Calculated properties

BaTiO3 (space group R3m) by r²SCAN -> ρ 2.88 g/cc, energy above the convex hull of competing phases 701 meV per atom, cohesive energy of the solid 5.76 eV atom⁻¹ [experiment: BaTiO3 (tetragonal, P4mm): density 6.02 g/cm³ (calculated from crystal structure)]
TiSrBaO₄ (space group I4mm, #107) by a learned potential, harmonic, on a structure that the potential relaxed and DFT didn't -> lowest zone-center optical phonon frequency (MLIP, imaginary shown as negative) 47 cm⁻¹, highest Γ-point phonon frequency without LO-TO splitting (machine-learning potential) 566 cm⁻¹, lowest phonon frequency at cell-doubling wavevectors from a machine-learning potential (negative if imaginary) 33 cm⁻¹, MLIP minimum phonon frequency ω_min (negative if imaginary, otherwise 0) 0 cm⁻¹, phonon ω_max (MLIP) 790 cm⁻¹, mean phonon frequency ⟨ω⟩ (MLIP) 293 cm⁻¹
Sn₂Cd₂Ba (space group I4/mmm, #139), wavelength: 508, thickness: 10 by r²SCAN -> C* 0.00, solar absorptance of a flat surface 37 %, luminous transmittance in daylight (10 nm film) 26 %, energy width of the hyperbolic regime 0.27 eV, reflectance difference between polarizations at 508 nm 6 points
Na2AgSb (space group Cmcm) by r²SCAN -> cell volume per atom 26.3 Å³ per atom [experiment: volume 26.50 Å³/atom (diffraction)]
Ir₁₅Mo₃Li₂ (space group R-3m, #166) by GGA-PBEsol -> E_form -0.21 eV atom⁻¹
Ga₉Au (space group R32, #155) by r²SCAN -> cell volume per atom 19.4 Å³ per atom
K2PdP2 (space group Cmcm) by r2SCAN+rVV10 -> lowest optical phonon frequency 66 cm⁻¹, highest Γ-point phonon frequency including LO–TO splitting 503 cm⁻¹
TcMoSb (space group F-43m, #216) by r²SCAN -> cell volume per atom 19.1 Å³ per atom
HfSeS (space group P3m1) by HSE -> computed bandgap 1.52 eV
Sn₂Cs₃Br₉ (space group P3m1, #156) by an independent-particle absorption spectrum (r2SCAN+rVV10, shifted to HSE06's gap) -> birefringence (λ = 589 nm) 0.097, optical constant n at 589 nm 1.35, computed offset of the absorption edge above Eg 0.16 eV
BiGeSBr3 (space group P3m1) by r2SCAN+D4 -> E_form -0.58 eV atom⁻¹
NbO2(OCN) (space group Pc) by rev-vdW-DF2 -> magnetization M 0.00 μB per atom